At the r²SCAN+rVV10 level, Ta8W (P-31m, #162) (face: (2 2 1)) shows a contribution of {221} to the surface area of the equilibrium crystal shape (ECS) of 10 %.

At the r²SCAN level, W2NiPt3 (Pm, #6) shows a net spin moment of 0.00 μB per atom.

At the r²SCAN level, the (11-20) face of HfTi2Mo3C6 (P63/mcm, #193) shows a vacuum work function of 3.81 eV.

At the G0W0 from r²SCAN (with r²SCAN's spin-orbit coupling added) level, Cd2Al4S7 (Cmm2) shows a smallest direct bandgap in single-shot GW (G₀W₀) with spin–orbit effects of 3.22 eV and a computed E_g,dir − E_g (G0W0+SOC) of 0.00 eV.

According to r²SCAN, Y2ZnAl3 (Fmmm, #69) has a formation enthalpy of -0.54 eV atom⁻¹.

At the r²SCAN+rVV10 level, the (10-10) face of Si3O3(PO4)2 (P-3c1, #165) shows a surface energy σ of 1.57 J/m2.

According to r²SCAN, manganic oxide (Pbcn, #60) has a formation enthalpy of -2.01 eV atom⁻¹. Experiment gives Mn2O3 (cubic, Ia-3) a formation enthalpy of -958 kJ/mol (298 K).

At the RPBE level, the (116) face of Ni8Al2Si (I4/mmm, #139) (slab: large) shows an energy of adsorption of OH (GGA-RPBE) of -0.30 eV, an energy of adsorption of CO (GGA-RPBE) of -1.93 eV and an E_ads(OH) − E_ads(CO) (RPBE) of 1.63 eV.

According to HSE06 with spin-orbit coupling, KHg2I (Cmcm, #63) has a computed band-gap energy of 0.49 eV.

At the r²SCAN level, CuScHf2N4 (Cmmm, #65) shows a bulk elastic modulus of 221 GPa.

According to GGA-PBEsol, LiCaCuAl (F-43m, #216) has a net spin moment of 0.00 μB per atom.

At the r²SCAN level, Fe2TaSi (Fm-3m) shows an average volume per atom of 12.4 A^3/atom.

At the r²SCANh level, Li18Hf8TiN18 (P-3m1, #164) shows a computed band gap with SOC of 2.57 eV, a theoretical density of 7.03 g/cm3 and a signed distance to the hull of all other phases (positive above) of 7 meV/atom.

According to r²SCAN, carborundum (P-6m2, #187) has a computed band-gap energy of 0.75 eV. In experiments on SiC (4H, P63mc), the band gap is 3.26 eV (indirect).

At the r²SCAN level, the (01-13) surface of HfTi2C2 (P-3m1) shows a surface energy σ of 2.01 J/m2.

At the HSE level, MgO2 (Pnnm) shows a computed minimum direct band gap of 5.80 eV. In experiments on MgO2 (Pa-3), the optical gap is 4.41 eV (nanostructure, UV-Vis absorption).